Simulation summary

According to WC, L12 Fe$_{3}$Ga (Pm$\bar{3}$m) ([111] axis strained by -2.25%, remaining dimensions unchanged) has a DOS near E$_{F}$ (about ±0.2 eV) of 0.650 states/eV per atom, a mean Fermi speed of 2.822 10⁵ m/s, a spin polarisation of the electronic states near the Fermi level of 6.75 % and a maximum site-projected spin moment of 2.175 μ_B. Measurements on unstrained Fe3Ga (Fm-3m) find an ordered moment of 1.7 μB (for Fe). According to DFT (LDA), TaNi$_{5}$Al$_{4}$ (P4/mmm) has a DOS near E$_{F}$ (about ±0.2 eV) of 0.555 states/eV per atom. According to SG4, MgScAg2 (P4/mmm) (on the lattice of MgYAg2) has a DOS near E$_{F}$ (about ±0.2 eV) of 0.623 states/eV per atom and a mean Fermi speed of 5.327 10⁵ m/s. At the HSEsol+SOC level, TiNiSi$_{4}$ (F222) shows a DOS near E$_{F}$ (about ±0.2 eV) of 0.370 states/eV per atom. According to hybrid DFT (HSE06), Pd2Sn (P63/mmc) has a DOS near E$_{F}$ (about ±0.2 eV) of 0.324 states/eV per atom. According to DFT-PBEsol, Fe$_{8}$Ag (I4/mmm) (-3.6% (001) biaxial strain) has a DOS near E$_{F}$ (about ±0.2 eV) of 0.928 states/eV per atom, a spin polarisation of the electronic states near the Fermi level of -10.00 %, a maximum site-projected spin moment of 2.429 μ_B, a strain energy E$_{s}$ of 14.94 meV per atom and a ⟨σ$_{∥}$⟩ (tension positive) of -6.011 GPa. At the DFT (r2SCAN) level, NbMn$_{2}$Ga (Fm$\bar{3}$m) (at the lattice parameters of MoMn$_{2}$Ga) shows a DOS near E$_{F}$ (about ±0.2 eV) of 0.641 states/eV per atom, a mean Fermi speed of 3.770 10⁵ m/s, a spin polarisation of the electronic states near the Fermi level of 2.34 %, an isotropic shear modulus μ (Hill approximation) of 62.21 GPa, a Young's modulus E in the Hill approximation of 159.9 GPa and an elastic constant C$_{11}$ of 162.7 GPa. According to DFT-PBEsol, W$_{2}$FeB$_{2}$ (P4/mbm) (+1.5% axial strain in the [001] direction) has a DOS near E$_{F}$ (about ±0.2 eV) of 0.520 states/eV per atom, a spin polarisation of the electronic states near the Fermi level of -44.99 %, a maximum site-projected spin moment of 1.498 μ_B, an atomic orbital magnetic moment (most magnetic element) of 0.105 μ_B, a strain energy E$_{s}$ of 2.423 meV per atom and a longitudinal stress in uniaxial tension (+) or compression (−) of 4.756 GPa. According to v2-sregTM, BaMnAs (P4/nmm) (at the lattice parameters of BaMnP) has a DOS near E$_{F}$ (about ±0.2 eV) of 0.584 states/eV per atom, a spin polarisation of the electronic states near the Fermi level of -28.01 % and a maximum site-projected spin moment of 2.022 μ_B. According to DFT (LDA), MoCuAl$_{2}$ (P4/mmm) (+2.4% (100) biaxial strain) has a DOS near E$_{F}$ (about ±0.2 eV) of 0.629 states/eV per atom, a mean Fermi speed of 3.499 10⁵ m/s, a strain energy E$_{s}$ of 8.183 meV per atom and a ⟨σ$_{∥}$⟩ (tension positive) of 3.960 GPa. At the optB86b-vdW level, Ta$_{3}$RhFe$_{2}$Al$_{3}$ (P$\bar{6}$2m) (remark: doubtful: the average over energy may be far from the value at the Fermi level itself, and can even change the other way) shows a DOS near E$_{F}$ (about ±0.2 eV) of 0.640 states/eV per atom. According to DFT (r2SCAN), AuCu (Pm-3m) (+2.4% biaxial strain in the (001) plane) has a DOS near E$_{F}$ (about ±0.2 eV) of 0.293 states/eV per atom, a mean Fermi speed of 10.93 10⁵ m/s and a ⟨σ$_{∥}$⟩ (tension positive) of 0.138 GPa.